DFT results

formula	symmetry	case	experiment	theory	remark	theoretical band gap [eV]
Hf<sub>3</sub>TiPd<sub>2</sub>	P4mm	under biaxial strain of -2.4% in the (001) plane	-	hybrid DFT (HSE06)	-	0.00
Sn<sub>5</sub>SiP<sub>6</sub>	Cm	-	-	rVV10	doubtful: it relaxed to a cell whose proportions differ from the given one's by over 8%	0.00
RbSrCO<sub>3</sub>F	P-6m2	fixed KSrCO<sub>3</sub>F cell	-	DFT-PBEsol	-	4.31
Ga2SbAs	Cm	-	GaAs0.5Sb0.5 (alloy, F-43m): band gap = 0.81 eV	DFT (LDA)	-	0.00
TaNb<sub>2</sub>Mo<sub>3</sub>	Cmmm	-	-	r2SCAN+SOC	-	0.00
Cs2Cd2SPo2	C2/m	-	-	B1WC	-	1.79
Mg6CdO7	Immm	-	-	hybrid DFT (HSE06)	-	4.14
rubidium hexafluorotantalate(V)	Fm-3m	+2% uniaxial strain parallel to [111]	-	vdW-DF-C09	-	6.58
C<sub>2</sub>H<sub>3</sub>AgClN	P2<sub>1</sub>/m	-	-	r2SCAN+D3(BJ)	-	3.45
CsBrF<sub>2</sub>	Pnnm	under biaxial strain of +1.5% in the (010) plane	-	GW (G₀W₀@HSE06)	-	8.12
In<sub>3</sub>Al<sub>2</sub>P<sub>5</sub>	I-4m2	-	In3Al2P5 (alloy, P63mc): band gap = 2.23 eV (nanostructure, 300 K, photoluminescence)	TASK	-	2.22
W<sub>3</sub>Zn<sub>2</sub>CdIn<sub>6</sub>	Fmmm	-	-	HSE12	-	0.00
GeSc<sub>2</sub>STe<sub>3</sub>	R3m	under biaxial strain of -0.5% in the (0001) plane	-	hybrid DFT (HSE06)	-	0.00
Ca<sub>4</sub>BiTe<sub>2</sub>Br	I4/mmm	-	-	hybrid DFT (HSE06)	-	1.82
Bi<sub>3</sub>SbO<sub>2</sub>Se<sub>4</sub>	Cm	-	-	WC	-	0.96
Al4TeSeS2Br4	P1	-	-	rVV10	-	2.66
TiCoSi	P4/nmm	-	-	hybrid DFT (HSE06)	-	0.00
Lu3AuO6	P-1	-	-	DFT (r2SCAN)	-	2.17
SrPdSn3	I4mm	-	-	DFT (r2SCAN)	-	0.00
Ta<sub>2</sub>V<sub>2</sub>GeSi	P4mm	-	-	DFT (r2SCAN)	-	0.00
Cd<sub>2</sub>Hg<sub>2</sub>SeS<sub>2</sub>Te	Pm	+2% [010] uniaxial strain, lateral dimensions fixed	-	PBEsol+D3(BJ)	-	0.00
HgAl<sub>2</sub>PbBr<sub>4</sub>	C2/m	fixed HgTl<sub>2</sub>PbBr<sub>4</sub> cell	-	hybrid DFT (HSE06)	doubtful	0.27
ZnInAsSe	R3m	-	-	hybrid DFT (HSE06)	-	0.97
RuAgZnSn	F-43m	fixed RuRhZnSn cell	-	HSEsol	-	0.00
ZrSn<sub>2</sub>S<sub>4</sub>Se<sub>2</sub>	P3m1	2 GPa	-	HSE06+D3(BJ)	-	1.03
In<sub>2</sub>Ga<sub>5</sub>AlAs<sub>8</sub>	P3m1	-	-	HISS+SOC	-	0.89
CaS	P63/mmc	-0.5% uniaxial strain along [11-20]	unstrained CaS (cubic, Fm-3m): band gap = 4.52 eV (single crystal, indirect, optical absorption)	DD-PBE0	-	3.98
NbSi2	P21/m	-	NbSi2 (P6222): band gap = 0 eV (a metal, no gap)	DFT (r2SCAN)	-	0.00
Cs<sub>2</sub>RbNa<sub>3</sub>As<sub>2</sub>	R-3m	-	-	hybrid DFT (HSE06)	-	0.62
titanium disulphide	P4<sub>2</sub>/mnm	-	TiS2 (P-3m1): band gap = 0.2 eV (approximate, degenerate semiconductor)	HISS	doubtful	0.63
BeZn<sub>4</sub>STe<sub>4</sub>	I-4	-	-	r2SCAN+D3(BJ)	-	2.36
MgCd<sub>3</sub>S<sub>2</sub>Te<sub>2</sub>	Pm	fixed MgZn<sub>3</sub>S<sub>2</sub>Te<sub>2</sub> cell	-	DFT (r2SCAN)	-	1.49